First-principles data

Calculations on trigonal scandium aluminum nitride ScAl3N4 in P3m1, no. 156 ((0001) biaxial strain, ε = -1%) with DFT-HSE06 yield a calculated minimum direct band gap of 4.182 eV. Calculations on orthorhombic MgZn3TeS2Se in Amm2, no. 38 with r²SCAN+rVV10 yield an effective mass of electrons of 0.17 m0. With BLYP+D3(BJ), we obtain for rhombohedral indium aluminum phosphide InAl4P5 in R3m, no. 160 a hole conductivity effective mass (directional harmonic mean) of 0.379 m0. Measurements on LiO (P63/mmc) find an optical gap of 3.0 eV (powder, 295 K, UV/Vis diffuse reflectance). Calculations on hexagonal LiO in P63/mmc, no. 194 with DFT-PBEsol yield a calculated minimum direct band gap of 2.146 eV. Calculations on trigonal hafnium nickel arsenide HfNi2As2 in P-3m1, no. 164 with DFT (LDA) yield an E_f of -0.64 eV per atom. Calculations on orthorhombic MoCo2 intermetallic in Cmcm, no. 63 (P = 15 GPa) with mBEEF yield a calculated electronic band gap of 0.00 eV. Calculations on monoclinic Cs5F4Cl in C2/m, no. 12 with DFT-r2SCAN (remark: doubtful) yield a hole conductivity effective mass (directional harmonic mean) of 5.418 m0. Calculations on Au6In in C2/m with DFT-r2SCAN yield an electronic density of states near the Fermi level (within about 0.4 eV) of 0.276 states/eV per atom and a highest Γ-point phonon frequency of the simulation cell of 132.1 cm⁻¹. Calculations on Ba3Ca in Pmm2 with DFT-HSE06 (remark: doubtful) yield an avg. Fermi velocity v_F of 1.999 10⁵ m/s. With DFT-PBEsol, we obtain for BeZnSi2Bi4 in I-4 a second-order elastic constant C44 of 32.35 GPa, a VRH Poisson's ratio of 0.279, a longitudinal wave velocity of the polycrystalline aggregate of 3.410 km s⁻¹, a transverse acoustic velocity v_T in polycrystalline form of 1.889 km s⁻¹ and a Θ_D (elastic) of 205.3 K. With DFT-PBEsol, we obtain for cubic cesium potassium telluride CsKTe in F-43m, no. 216 an E_f of -0.99 eV per atom. Calculations on tetragonal titanium platinum tin silicide Ti2Pt2SnSi in P-4m2, no. 115 with LAK yield an E_f of -0.91 eV per atom. Calculations on Ca4PCl5 in C2/m with DFT-PBEsol yield a lowest zone-centre optic mode frequency (negative when imaginary) of 56.55 cm⁻¹, a mean electronic dielectric constant ε_∞ of 3.649 and a static refractive index n(0) averaged over directions of 1.910. With DFT-PBEsol, we obtain for tetragonal beryllium copper bromide BeCu2Br4 in I-42m, no. 121 a second-order elastic constant C33 of 45.18 GPa, a second-order elastic constant C44 of 20.94 GPa, a highest Γ-point phonon frequency of the simulation cell of 478.3 cm⁻¹, a VRH Poisson's ratio of 0.302, a longitudinal wave velocity of the polycrystalline aggregate of 3.175 km s⁻¹ and a transverse acoustic velocity v_T in polycrystalline form of 1.690 km s⁻¹. With DFT (LDA), we obtain for orthorhombic HgBe3S2Se2 in Pmm2, no. 25 a calculated minimum direct band gap of 1.509 eV. As measured, Cs2NaInCl6 (Fm-3m) has a = 10.53 Å (cubic double perovskite, 300 K, powder X-ray diffraction refinement). With DFT-r2SCAN, we obtain for double perovskite Cs2NaInCl6 a unit cell dimension a of 10.57 angstrom, a mass density of 3.463 g/cm^3, a mean nearest-neighbour (NN) spacing of 2.794 angstrom and a mean nearest-neighbour (NN) distance of chlorine for a coordination number of 2 of 2.643 angstrom. With optPBE-vdW, we obtain for monoclinic tin germanide SnGe in Cm, no. 8 (in the unit cell of AlGe) an electronic density of states near the Fermi level (within about 0.2 eV) of 0.447 states/eV per atom and an avg. Fermi velocity v_F of 10.88 10⁵ m/s. With DFT-HSE06, we obtain for CaAg2Sn in Fm-3m a V/N of 21.8 Å3/atom. With DFT-PBEsol, we obtain for rhombohedral LiPbNO in R3m, no. 160 a V/N of 14.5 Å3/atom. Calculations on TiV3 in Cmcm with DFT-HSE06 yield an electronic density of states near the Fermi level (within about 0.2 eV) of 1.074 states/eV per atom. With DFT-r2SCAN, we obtain for rhombohedral Cs2H6GeO6 in R-3, no. 148 a static dielectric constant ε_0 of 6.4. Calculations on VZr2Se6 in P-31m with HSE06+D3(BJ) (remark: doubtful: the run may have ended in a false, metastable or unconverged electronic or spin state) yield a net magnetization of 0.15 μB per atom. Calculations on cubic CaMgAg4 intermetallic in F-43m, no. 216 with DFT-PBEsol yield a direction-averaged Drude plasma frequency of 5.871 eV, a direction-averaged ρλ of 11.22 10⁻¹⁶ Ω m², a VRH Poisson's ratio of 0.341, a longitudinal wave velocity of the polycrystalline aggregate of 4.020 km s⁻¹, a transverse acoustic velocity v_T in polycrystalline form of 1.973 km s⁻¹ and a Θ_D (elastic) of 243.4 K. With DFT-r2SCAN, we obtain for tetragonal GeS2 in P42/mnm, no. 136 a highest Γ-point phonon frequency of the simulation cell of 397.1 cm⁻¹.